According to BEEF-vdW, trigonal HfNb$_3$C$_2$P$_2$ (#156) has a N(E) within ~0.2 eV of E$_F$ of 0.255 states/eV per atom.
According to hybrid DFT (HSE06), LaYAl2 (Amm2) (on the lattice of LaYGa2) has a N(E) within ~0.2 eV of E$_F$ of 0.590 states/eV per atom and a mean Fermi velocity ⟨v$_F$⟩ of 2.770 10⁵ m/s.
At the optB88-vdW level, CoCuAl2 (Pmc21) shows a N(E) within ~0.2 eV of E$_F$ of 0.443 states/eV per atom.
According to HISS, tetragonal BaCuPF (#129) has a N(E) within ~0.2 eV of E$_F$ of 0.289 states/eV per atom, an arithmetic mean of the Voigt and Reuss shear moduli of 35.32 GPa, a VRH Young's modulus of 89.97 GPa, a C$_{11}$ of 129.7 GPa, a C$_{12}$ of 20.92 GPa and a C$_{13}$ of 50.17 GPa.
According to SCAN, Ir2CuZn3 (Cmmm) has a N(E) within ~0.2 eV of E$_F$ of 0.203 states/eV per atom.
According to hybrid DFT (HSE06), tetragonal La$_4$Sc (#87) has a N(E) within ~0.2 eV of E$_F$ of 1.207 states/eV per atom.
According to TM, tetragonal La$_2$O (#123) has a N(E) within ~0.2 eV of E$_F$ of 0.963 states/eV per atom and a mean Fermi velocity ⟨v$_F$⟩ of 4.123 10⁵ m/s.
At the WC level, CdSbP (I212121) shows a N(E) within ~0.2 eV of E$_F$ of 0.016 states/eV per atom.
At the DFT (LDA) level, orthorhombic MgTi (#67) shows a N(E) within ~0.2 eV of E$_F$ of 0.574 states/eV per atom and a mean Fermi velocity ⟨v$_F$⟩ of 3.202 10⁵ m/s.
At the LAK level, Mg2NiCu3 (R-3m) shows a N(E) within ~0.2 eV of E$_F$ of 0.342 states/eV per atom.
At the MN12-L level, rhombohedral TiNiSi$_4$ (#166) shows a N(E) within ~0.2 eV of E$_F$ of 0.306 states/eV per atom.
According to r2SCAN+SOC, orthorhombic W$_2$IrNi (#25) (uniaxial ε_[100] = +3%, ε$_⊥$ = 0) has a N(E) within ~0.2 eV of E$_F$ of 0.645 states/eV per atom, a mean Fermi velocity ⟨v$_F$⟩ of 4.047 10⁵ m/s, a strain-induced change in total energy of 21.01 meV per atom and a stress along the uniaxial loading direction (positive for tension) of 15.15 GPa.
At the DFT (r2SCAN) level, TiNbCu2Si4 (P4mm) shows a N(E) within ~0.2 eV of E$_F$ of 0.208 states/eV per atom.
At the DFT (r2SCAN) level, tetragonal InSc (#123) shows a N(E) within ~0.2 eV of E$_F$ of 0.873 states/eV per atom and a mean Fermi velocity ⟨v$_F$⟩ of 3.136 10⁵ m/s.
According to hybrid DFT (HSE06), rhombohedral PtCu$_3$ (#166) has a N(E) within ~0.2 eV of E$_F$ of 0.248 states/eV per atom and a mean Fermi velocity ⟨v$_F$⟩ of 11.49 10⁵ m/s.
At the GFN1-xTB (tight binding) level, trigonal TiWSSe$_3$ (#156) (remark: doubtful: it relaxed to a cell whose proportions differ from the given one's by over 8%) shows a N(E) within ~0.2 eV of E$_F$ of 0.981 states/eV per atom, an arithmetic mean of the Voigt and Reuss shear moduli of 29.67 GPa, a VRH Young's modulus of 74.79 GPa, a C$_{11}$ of 113.0 GPa, a C$_{12}$ of 16.85 GPa and a C$_{13}$ of 30.05 GPa.
According to rev-vdW-DF2, Sr2Mg2Ag2Si3Ge (C2) has a N(E) within ~0.2 eV of E$_F$ of 0.233 states/eV per atom.
At the BEEF-vdW level, CaF2-type NiSi$_2$ shows a N(E) within ~0.2 eV of E$_F$ of 0.302 states/eV per atom, a mean Fermi velocity ⟨v$_F$⟩ of 6.935 10⁵ m/s, a direction-averaged Drude plasma frequency of 5.699 eV and an orientationally averaged ρλ figure of merit of 12.41 10⁻¹⁶ Ω m². Experiment gives NiSi2 (Fm-3m) a plasma energy of 4.6 eV (Drude fit to optical constants).
According to AM05, orthorhombic TaTiN$_2$ (#36) has a N(E) within ~0.2 eV of E$_F$ of 0.600 states/eV per atom.
At the MS0 level, cubic LiMoOsAl (#216) shows a N(E) within ~0.2 eV of E$_F$ of 0.105 states/eV per atom.
At the mBEEF level, orthorhombic YTi$_3$ (#63) shows a N(E) within ~0.2 eV of E$_F$ of 0.930 states/eV per atom.
According to DFT-PBEsol, fluorite-type PtIn$_2$ ((111) in-plane biaxial strain of +2.4%) has a N(E) within ~0.2 eV of E$_F$ of 0.387 states/eV per atom, a mean Fermi velocity ⟨v$_F$⟩ of 11.09 10⁵ m/s and an average in-plane stress (σ$_{xx}$ + σ$_{yy}$)/2 (tensile > 0) of 3.251 GPa.
At the optB86b-vdW level, hexagonal Ta$_4$Rh$_3$ (#191) shows a N(E) within ~0.2 eV of E$_F$ of 0.765 states/eV per atom.
According to r2SCAN+SOC, V2Rh (Fd-3m) (on the lattice of Fe2Rh) has a N(E) within ~0.2 eV of E$_F$ of 0.493 states/eV per atom.